First-principles data

Within r2SCAN, zinc-blende AlP (space group F-43m) (+3% shear strain between [110] and [001]) is found to have a static ε_r of 9.5. Measurements on unstrained AlP (F-43m) find a static permittivity of 9.8 (compilation).
Within PBEsol, BaPtSn₂ (space group R-3m) is found to have an elastic stiffness constant C13 of 40.49 GPa, an elastic stiffness constant C33 of 63.26 GPa, an elastic stiffness constant C44 of 36.56 GPa, a polarization-averaged intraband plasma energy of 4.231 eV, a ħω_p,ab of 4.693 eV and a Drude plasma energy ħω_p along the c axis of 3.107 eV.
Within HSE06, ZrPtAl (space group P63/mmc) is found to have a lowest zone-center optical phonon frequency (negative if imaginary) of 47.71 1/cm.
Within r2SCAN, Li2ZnCl4 (space group P-42m) is found to have a static ε_r of 4.7.
Zr₄SnC₂Se (space group P-6m2) was studied in TPSS, where its enthalpy of formation equals -1.15 eV atom⁻¹.
Within r2SCAN, Ge2SiC (space group P3m1) is found to have an enthalpy of formation of 0.44 eV atom⁻¹.
Within HSE06, VFe4AlSi2 (space group R-3m) (-0.75% biaxial strain in the (10-10) plane) is found to have a theoretical E_g of 1.44 eV.
Within HISS, In₃Al₂GaN₆ (space group C2/m) is found to have a theoretical E_g of 3.38 eV.
Within LDA, LiTiNO (space group P-6m2) (remark: doubtful) is found to have a conduction-band effective mass of 0.71 m_0.
Within rVV10, TiTe3 (space group P21/m) (at 4 GPa) is found to have a lowest zone-center optical phonon frequency (negative if imaginary) of 38.51 1/cm.
Within SCAN, LiTaIrAl (space group F-43m) is found to have a theoretical smallest direct gap of 1.439 eV.
Within PBEsol+D3, BBr₃ (space group P6₃/m) (remark: without LO-TO splitting) is found to have a highest Γ-point phonon frequency of 790 1/cm.
SrW₂Si₂C (space group P4/mmm) was studied in PBEsol, where its ρ_0λ within the basal plane equals 12.80 10⁻¹⁶ Ω m², its ρλ figure of merit for c-axis transport equals 42.64 10⁻¹⁶ Ω m², its Hill-averaged Poisson ratio equals 0.225, its longitudinal wave velocity of the polycrystalline aggregate equals 5.946 km/s, its transverse sound velocity v_t of the polycrystalline aggregate equals 3.544 km/s and its θ_D^el equals 461.5 K.
Within PBEsol, CrWCl4F2 (space group P-1) is found to have a density of electronic states g(E) within roughly 0.4 eV on either side of the Fermi level of 0.616 states/eV per atom, a spin polarization ratio near the Fermi energy of -27.52 %, a largest single-site spin moment (m_max) of 2.800 Bohr magnetons and an enthalpy of mixing ΔH_mix from the R-3 end members CrWF₆ and CrWCl₆ of 21.42 meV per atom.
Within r2SCAN, AlGa3P2Sb2 (space group C2) (-1% biaxial strain in the (100) plane) is found to have a strain-induced change in total energy of 1.768 meV per atom and an average of the two in-plane principal stresses (tension taken as positive) of -1.184 GPa.
Within HSE06, B2 NiAl (-1% strain applied along the [110] axis) is found to have a theoretical E_g of 0.00 eV. As measured, unstrained NiAl (CsCl structure, Pm-3m) has a band gap of 0 eV (metallic, no gap).
Within SevenNet-0 (machine-learned potential), KIrTe₂ (space group P-3m1) is found to have a volume per atom of 29.3 Å^3/atom.
TeOCl₂ (space group Pca2₁) was studied in rVV10, where its enthalpy of formation equals -0.88 eV atom⁻¹.
LiZn₂AlS₄ (space group I-42m) was studied in TM, where its conduction-band effective mass equals 0.25 m_0.
Sb4Se3 (space group Pnma) was studied in TASK, where its theoretical E_g equals 1.86 eV.
Ba₂SrAs₂ (space group P-3m1) was studied in PBEsol, where its polycrystalline shear modulus in the Voigt-Reuss-Hill approximation equals 13.60 GPa, its VRH Young's modulus equals 36.01 GPa, its elastic stiffness constant C11 equals 54.97 GPa, its elastic stiffness constant C12 equals 30.90 GPa and its elastic stiffness constant C13 equals 22.49 GPa.
r-BN (space group R3m) (at a pressure of 1.5 GPa) was studied in mTASK, where its theoretical smallest direct gap equals 6.839 eV. As measured, BN (hexagonal (h-BN), P63/mmc) has a smallest direct gap of 6.4 eV (film, 300 K, photocurrent spectroscopy).
Within PBEsol, MgY₂Al₇ (space group P-4m2) (remark: doubtful) is found to have a density of electronic states g(E) within roughly 0.2 eV on either side of the Fermi level of 0.408 states/eV per atom.
Within MN15-L, MoCu₃ (space group Pm-3m) (remark: not the ground state) is found to have a magnetic moment of 0.00 Bohr magnetons per atom.